MoCu2O5 (space group C2/m, No. 12) by DFT-HSE06 → largest atomic moment 0.74 μB, magnetisation 0.00 T, lead of parallel spins over the best other order -5 meV per magnetic atom
Hg2NiTeO6 (space group R-3) by DFT-HSE06 → largest atomic moment 1.75 μB, magnetisation 0.00 T, lead of parallel spins over the best other order -5 meV per magnetic atom
NiSnTeO6 (space group P-31c) by r2SCAN+U → largest atomic moment 1.69 μB, magnetisation 0.00 T, lead of parallel spins over the best other order -1 meV per magnetic atom
Mo2GdLiO8 (space group P2/c, No. 13) by DFT-r2SCAN (remark: the magnetic order is undecided) → largest atomic moment 6.84 μB, magnetisation 0.00 T, lead of parallel spins over the best other order 0.0 meV per magnetic atom
Fe3MnSi4 (space group R3, No. 146) by DFT-PBEsol (remark: the magnetic order is undecided) → largest atomic moment 0.48 μB, magnetisation 0.12 T, size of the spin polarisation at Fermi level 43 %, lead of parallel spins over the best other order -1 meV per magnetic atom
Sn2MnI6 (space group P-31m, No. 162) by r2SCAN+U+rVV10 → largest atomic moment 4.64 μB, magnetisation 0.00 T, lead of parallel spins over the best other order -1 meV per magnetic atom
Be35RhO36 (space group P3m1) by DFT-r2SCAN → largest atomic moment 1.67 μB, magnetisation 0.00 T, lead of parallel spins over the best other order -2 meV per magnetic atom
monoclinic FePO4 (space group P21/c, No. 14) by r2SCAN+U → largest atomic moment 3.90 μB, magnetisation 0.00 T, lead of parallel spins over the best other order -29 meV per magnetic atom [measured: FePO4 (Pnma): ordered moment 4.15 μB (for Fe, at 2 K, by neutron diffraction, on a powder)]
Sc7Sb2Te2 (space group Imm2, No. 44) by r2SCAN+rVV10 (remark: the magnetic order is undecided) → largest atomic moment 0.44 μB, magnetisation 0.04 T, size of the spin polarisation at Fermi level 29 %, lead of parallel spins over the best other order -14 meV per magnetic atom
CaNi4O8 (space group R-3m) by DFT-r2SCAN → largest atomic moment 1.66 μB, magnetisation 0.00 T, lead of parallel spins over the best other order -5 meV per magnetic atom
Cu2NiO3 (space group Pmmn) by DFT-r2SCAN → largest atomic moment 1.57 μB, magnetisation 0.00 T, lead of parallel spins over the best other order -105 meV per magnetic atom
Gd2LuNi9 (space group R3m) by DFT-r2SCAN → largest atomic moment 7.09 μB, magnetisation 0.14 T, size of the spin polarisation at Fermi level 42 %, lead of parallel spins over the best other order -16 meV per magnetic atom